Calculated properties

Task: estimate the PET-OMat-S (machine-learned potential) result for Al2AsSb [P3m1] (-1% biaxial strain in the (0001) plane).
Answer: min. optical phonon freq. at Γ (imag. as negative) 34.36 cm^-1

Task: estimate the PBEsol result for Ru2PtNiAl4 intermetallic [Pm, No. 6].
Answer: near-Fermi-level density of states (DOS, window half-width ≈ 0.2 eV) 0.569 states/eV per atom

Q: What does PBEsol+U give for the lanthanum vanadium oxide LaVO3 [Pm-3m, No. 221] (remark: doubtful)?
A: The net magnetic moment μ is 0.1 μB per atom.

Task: estimate the PBEsol result for Y2Ge2O7 [C2/m, No. 12].
Answer: bulk modulus B 128 GPa

Q: What does HSE03 give for Mg7ZnSe8 [Cmmm]?
A: The calculated minimum direct band gap is 1.993 eV.

Task: estimate the PBE0@PBE result for a sheet of tungsten selenide WSe2.
Answer: calculated energy gap 2.9 eV

Task: estimate the r²SCAN+rVV10 result for ordered W0.5Mo0.5STe [P3m1, No. 156].
Answer: atomic volume 21 Å^3/atom

Task: estimate the LDA result for Sr2HfSnO6 [P4/mmm] (at 6 GPa).
Answer: calculated minimum direct band gap 4.289 eV

Q: What does WC give for ordered Mg0.25Zn0.75O [P3m1, No. 156] (-1.6% (0001) biaxial strain)?
A: The calculated energy gap is 1.1 eV.
In the lab, Mg0.25Zn0.75O (alloy, wurtzite, P63mc) shows a band gap of 3.8 eV (film, 300 K, optical absorption).

Q: What does PBE+D3(BJ) give for ordered Ga0.5Al0.5P [P3m1, No. 156] (P3m1 chemical order, 12% hetero-pairs) (remark: doubtful: it includes the strain energy of another functional's geometry)?
A: The enthalpy of formation is -0.5 eV per atom.

Task: estimate the GFN1-xTB (tight binding) result for NbMoS2Se2 [P3m1, No. 156].
Answer: atomic volume 18 Å^3/atom

Q: What does r2SCAN give for HfRhGe [P-62m]?
A: The near-Fermi-level density of states (DOS, window half-width ≈ 0.2 eV) is 0.576 states/eV per atom.

Q: What does AM05 give for Ru5Rh intermetallic [P-3m1, No. 164] (-1.2% (0001) biaxial strain)?
A: The atomic volume is 13 Å^3/atom.

Q: What does PBEsol give for Y2ScInN4 [R3m] (-1.5% biaxial strain in the (0001) plane)?
A: The min. optical phonon freq. at Γ (imag. as negative) is 94.16 cm^-1.

Task: estimate the LDA result for GeZr2TiO8 [Pmm2, No. 25] (keeping the HfZr2TiO8 lattice).
Answer: average nearest-neighbour interatomic distance 1.948 angstrom and ⟨d⟩ from the Ge site to its 8 NNs 2.192 angstrom

Q: What does RPBE give for SnGeSi4 [P3m1, No. 156]?
A: The calculated minimum direct band gap is 0.285 eV.

Q: What does PET-MAD-S 1.6+D3(BJ) (machine-learned potential) give for BiSb3S2Te4 [Cm]?
A: The atomic volume is 30 Å^3/atom.

Q: What does r²SCAN+SOC give for the niobium aluminum carbide Nb3AlC2 [P6_3/mmc, No. 194]?
A: The atomic volume is 13 Å^3/atom.

Task: estimate the SevenNet-l3i5 (machine-learned potential) result for the scandium niobium oxide ScNbO4 [P-4m2, No. 115].
Answer: atomic volume 11 Å^3/atom

Task: estimate the PBE0 result for ordered Ga0.5In0.25Al0.25P [P3m1, No. 156].
Answer: calculated energy gap 2.4 eV

Task: estimate the vdW-DF2 result for YLuSi2O7 [C2, No. 5] ((001) biaxial strain, ε_∥ = +1.6%, ε_⊥ = 0).
Answer: electron effective mass 0.51 m₀

Q: What does PBEsol give for TiSi [F-43m]?
A: The relative energy vs. the Pnma polymorph is 1529 meV atom⁻¹.

Task: estimate the CHGNet 0.3.0 (machine-learned potential) result for ordered AgTa0.5Nb0.5O3 [R3, No. 146] (+2.4% (11-20) biaxial strain).
Answer: elastic strain energy 6.594 meV atom⁻¹ and average of the two in-plane principal stresses (tension taken as positive) 3.286 GPa

Q: What does LDA give for the magnesium zinc oxide Mg2ZnO3 [P-3m1, No. 164] ((0001) biaxial strain, ε_∥ = +2.4%, ε_⊥ = 0)?
A: The min. optical phonon freq. at Γ (imag. as negative) is 129.6 cm^-1, the average ε_∞ is 3.718, the polarization-averaged long-wavelength refractive index is 1.928 and the birefringence n_∥ − n_⊥ relative to the optic axis is -0.034.